Simulation summary

According to SevenNet-l3i5 (machine-learned potential), a neutral Pd vacancy defect in Zn2Au2Pd [R-3m] (35-atom supercell, elemental reference states) has an E_form of 1.01 eV.

At the optB88-vdW level, the (100) surface of Cs2NbCl4I2 [I4/mmm] (3.9 Å film) shows an electronic DOS in a window of about ±0.2 eV centered on the Fermi energy of 1.599 states/eV per atom.

At the PET-OMAD-S (machine-learned potential) level, P substituting for Ge (next to 2 Ge and 2 Sn) in SnGe [Cm] (1 in 18) shows a substitutional energy of 0.25 eV.

At the HSE06 level, the (100) surface of SnPtSe [Pca2_1] (6.3 Å thick film) shows a calculated minimum direct energy gap of 0.723 eV.

At the r2SCANh level, a neutral Cu-on-Se antisite in Cu2Sr2SSeF2 [P4mm] (calculated in a cell of 32 atoms) shows a calculated gap between the highest occupied and lowest unoccupied levels of 0.000 eV and a max. atomic spin moment ms of 0.070 μB.

According to PBEsol, Cs2AgAuCl4F2 [Fmmm] (remark: doubtful: two programs disagree under PBEsol) has an electron band mass of 0.30 m₀.

According to HSE06, Sc substituting for Nb (next to 4 Mo and 4 Rh) in RhMo3Nb4 [Pmmm] (sublattice concentration 1/16) has a substitutional energy of -0.18 eV.

According to HSE06, the (001) surface of NiRh4 [Immm] (6.6 Å thick film) (remark: doubtful) has a work function Φ of 4.79 eV.

At the HSE06 level, Ag substituting for Zn in AlZn2Sr4Si5 [P-6m2] (sublattice concentration 1/6) (remark: doubtful: the cells may differ in a second way, such as a distortion that only some of them made, so their differences needn't come from the stated change) shows an electronic DOS in a window of about ±0.4 eV centered on the Fermi energy of 0.299 states/eV per atom.

According to r2SCAN, a neutral Ga vacancy (site 4 of 4) in InGaPAs [R3m] (48-atom cell) (remark: doubtful: the moment doesn't fit the electron count, so bands are partly filled on this k-mesh) has a calculated gap between the highest occupied and lowest unoccupied levels of 0.000 eV.

According to r2SCAN, the (001) surface of FeNb8 [Fmmm] (20.5 Å thick film) has a work function Φ of 4.63 eV.

At the r2SCAN level, Ni5Fe3Ir6 [Amm2] (remark: doubtful) shows a ΔE_mix vs. I4/mmm Ir3Ni4 and I4/mmm Ir3Fe4 of -49.50 meV/atom.

According to BLYP, a neutral Fe vacancy defect in double perovskite FeCa2SbO6 (calculated in a cell of 40 atoms) (remark: not the ground state) has a net μ_spin per cell of 12 μB and a max. atomic spin moment ms of 3.883 μB.

According to PBEsol, a neutral Pt vacancy defect in Ga2PtZr [Pnma] (calculated in a cell of 32 atoms) has an electronic DOS in a window of about ±0.4 eV centered on the Fermi energy of 0.340 states/eV per atom.

At the PBEsol level, the (101) surface of AlAg6 [I4/mmm] (8.7 Å thick film) shows a work function Φ of 4.30 eV.

According to HSE06, AlInLi2Se4 [I-42m] has a calculated largest energy gap near the Fermi level of 2.547 eV and a calculated gap between the highest occupied and lowest unoccupied levels of 2.547 eV.

According to PBEsol, the (11-20) surface of AgF2H [R-3m] (3.7 Å film) has a surface energy per unit area of 0.17 J/m².

According to r2SCAN, the (010) surface of Ga5ZnAg6 [C2/m] (4.4 Å thick film) (remark: doubtful) has an electronic DOS in a window of about ±0.2 eV centered on the Fermi energy of 0.572 states/eV per atom.

According to LDA, a sheet of copper(II) bromide [C2/m] (thickness of 2 layers) has a cleavage energy Ecl of 0.28 J/m².

At the r2SCAN level, the (110) surface of ZnPd2Sc3 [P4/mmm] (7.0 Å thick film) shows a mean NN distance of 2.774 Å, an extent of the slab's atomic coordinates along the surface normal of 4.736 Å and a shortest interatomic distance d_min of 2.654 Å.

At the HSE06 level, InRhU [P-62m] shows an electronic DOS in a window of about ±0.2 eV centered on the Fermi energy of 0.649 states/eV per atom, a DOS spin polarization near EF of 11.05 % and a max. atomic spin moment ms of 2.075 μB.

According to r2SCAN, the (100) surface of InAu2 [Cmc2_1] (4.4 Å thick film) (remark: doubtful: the cells may differ in a second way, such as a distortion that only some of them made, so their differences needn't come from the stated change) has an electronic DOS in a window of about ±0.2 eV centered on the Fermi energy of 0.311 states/eV per atom.

At the rVV10 level, Pt2Nb2S6TeSe [Cm] shows a bulk modulus of 47 GPa.

At the PET-OMat-S+D3(BJ) (machine-learned potential) level, a sheet of mercuric bromide [P-3m1] (thickness of 3 layers) shows a cleavage energy Ecl of 0.21 J/m².

At the PBEsol level, the (110) surface of Pt4IrSc5 [P4/mmm] (9.3 Å thick film) shows an electronic DOS in a window of about ±0.2 eV centered on the Fermi energy of 0.458 states/eV per atom.

According to vdW-DF3-opt2, neutral Cu at an interstitial site in Si11C [P-4m2] (calculated in a cell of 48 atoms) has an electronic DOS in a window of about ±0.4 eV centered on the Fermi energy of 0.116 states/eV per atom.

At the PET-OMAD-S+D3(BJ) (machine-learned potential) level, a sheet of GaAuTe2 [Ibam] (1-layer slab) shows a ΔHf of 0.17 eV/atom.

According to PBEsol+SOC, Sr substituting for Sc in AlB2-type scandium diboride (with 25% strontium) has an electronic DOS in a window of about ±0.4 eV centered on the Fermi energy of 0.360 states/eV per atom.

At the HSE06 level, IrTi3 [Immm] shows a calculated band-gap energy of 0.00 eV. As measured, IrTi3 (Pm-3n) has a band gap of 0 eV (a metal, no gap).

According to r2SCAN, Sn substituting for Hf in Ta5HfN6 [P-3m1] (sublattice concentration 1/4) has an electronic DOS in a window of about ±0.4 eV centered on the Fermi energy of 0.293 states/eV per atom.

At the BLYP level, the (110) surface of AlZnPdRh [P4mm] (8.5 Å thick film) (remark: doubtful: it includes the strain energy of another functional's geometry) shows a surface energy per unit area of 1.03 J/m².

At the PBEsol level, a neutral Sc vacancy in Sc4FeRh3 [I4/mmm] (32-atom cell) shows an electronic DOS in a window of about ±0.4 eV centered on the Fermi energy of 0.679 states/eV per atom, a DOS spin polarization near EF of -25.35 %, a net μ_spin per cell of 2.039 μB and a max. atomic spin moment ms of 1.453 μB.